First-principles data

SevenNet-0 (machine-learned potential) gives MgZr4Rh5 (No. 123) (remark: doubtful: it relaxed to a cell whose proportions differ from the given one's by over 8%) a Voigt–Reuss–Hill shear modulus of 26.60 GPa, a VRH Young's modulus of 74.79 GPa, a stiffness matrix element C11 of 142.5 GPa, a stiffness matrix element C12 of 115.5 GPa, a stiffness matrix element C13 of 131.1 GPa and a stiffness matrix element C33 of 184.5 GPa. optPBE-vdW gives Fe3NiN (No. 221) a density of states N(E) averaged over approximately EF ± 0.4 eV of 1.158 states/eV per atom, a spin polarization P close to the Fermi level of -39.47 % and a largest atomic spin magnetic moment of 2.067 μ_B. SCAN gives an Al dopant on a Cr site (4-fold site) in Cr23C6 (No. 225) (1 in 23) (remark: doubtful: it includes the strain energy of another functional's geometry) a substitution energy E_sub of -0.02 eV. HSE06 gives a Br dopant on an O site (4-fold site) in perovskite YVO3 (No. 62) (1 in 24) (remark: doubtful) a calculated largest Eg near the Fermi energy of 1.127 eV. In experiments on undoped YVO3 (orthorhombic perovskite, G-type spin and C-type orbital order, Pnma), the band gap is 1.5 eV (single crystal, 10 K, reflectivity with Kramers-Kronig analysis). LDA predicts that a Zn dopant on an In site (next to 1 In and 3 S) in ordered In0.5Ga0.5S0.25Se0.75 (No. 156) (1 in 8) (remark: doubtful: it includes the strain energy of another functional's geometry) has a substitution energy E_sub of 0.42 eV. LAK predicts that Nb substituting for Ti in Ti2RhPtGa2 (P-6m2) (16.7% Nb) has a density of states N(E) averaged over approximately EF ± 0.4 eV of 0.537 states/eV per atom. PBEsol predicts that La2Y2Zn3Ga (R3m) has a longitudinal sound speed in the polycrystalline material of 3.932 km s⁻¹, a polycrystalline transverse sound velocity of 2.133 km s⁻¹ and an elastic Debye temperature θD of 246.8 K. LDA predicts that a film with its surfaces parallel to the (110) planes of MnCo2Al (about 10 Å thick, with Sn for the outermost Al) has a net magnetic moment μ of 1.03 μ_B/atom. PBEsol gives the (001) facet of Ba2IrO4 (No. 139) (6.6 Å film) a surface energy of 0.46 J m-2. HSE06 gives the (100) facet of TaFePt2 (No. 139) (7.7 Å film) a net magnetic moment μ of 0.80 μ_B/atom. HSE06 predicts that La5AuSn2 (No. 55) has a calculated bandgap energy of 0.00 eV. HSE06 predicts that the (11-20) facet of ordered Sr0.5Ca0.5ZnSn (No. 156) (7.0 Å film) has a WF of 3.74 eV. rVV10 predicts that CuAgRhI6 (No. 146) has a density of states N(E) averaged over approximately EF ± 0.4 eV of 0.794 states/eV per atom, a highest phonon frequency at q = 0 for the cell used in the calculation of 186.3 1/cm and a mixing energy relative to Cu2RhI6 and Ag2RhI6 in the R-3 structure of 1.929 meV/atom. PBEsol predicts that Sr2UNiO6 (No. 225) (remark: doubtful) has an E_f of -2.64 eV per atom. PBEsol predicts that the (100) surface of Sr2Ti2As2OF2 (I4/mmm) (6.0 Å film) has a surface energy of 1.19 J m-2. HSE06 gives a neutral Zn-site vacancy (site 2 of 6) in Mg3Zn8Ga (No. 8) (36-atom cell, from the pure elements) (remark: doubtful: it includes the strain energy of another functional's geometry) a formation energy E_f of 0.21 eV.